Calculated properties

Y2ScAlN4 (space group R-3m, rhombohedral), +1.5% (10-10) biaxial strain, out-of-plane dimension fixed; DFT-PBE; calculated band gap: 0.39 eV
La2FeAlO6 (space group P4/mmm); DFT (r2SCAN) (remark: doubtful); magnetic moment: 0.46 Bohr magnetons per atom
MoNi2Al (space group Fm-3m, cubic); DFT (r2SCAN); lowest optical-branch frequency at the BZ center (negative for an imaginary mode): 143.2 cm-1
LiFeHf2O6 (space group R3, rhombohedral); DFT-PBE; enthalpy of formation: -2.59 eV/atom
ZrTa2C2Si (space group P-3m1); RPBE+SOC; DOS near E_F (about ±0.2 eV): 0.586 states/eV per atom
Zn3PSb (space group Pmm2, orthorhombic), -2.4% equibiaxial strain in (001); DFT (LDA); atomic volume: 19.6 Å3/atom
Hf2Ag (space group I4/mmm, tetragonal); DFT (r2SCAN); lowest optical-branch frequency at the BZ center (negative for an imaginary mode): 106.6 cm-1
CdSnP2 chalcopyrite; MACE-MPA-0 (machine-learned potential); atomic volume: 26.3 Å3/atom
safflorite (CoAs2) (space group Pnnm, orthorhombic), +1% strain applied along the [100] axis; DFT-PBE; atomic volume: 15.8 Å3/atom; vs measured: unstrained CoAs2 (P21/c): volume = 15.42 Å³/atom (diffraction)
pyrochlore Cd2Ta2O7, +3% equibiaxial strain in (110); DFT-PBEsol (remark: doubtful); hole eff. mass (directional harmonic avg.): 1.070 mₑ
AuCu3-type LaBi3; PET-MAD-S 1.6 (machine-learned potential); C11: 54.29 GPa; C12: 60.94 GPa; C44: 15.32 GPa
Sr2Pd2In (space group C2/c, monoclinic); DFT-PBEsol; DOS near E_F (about ±0.2 eV): 0.418 states/eV per atom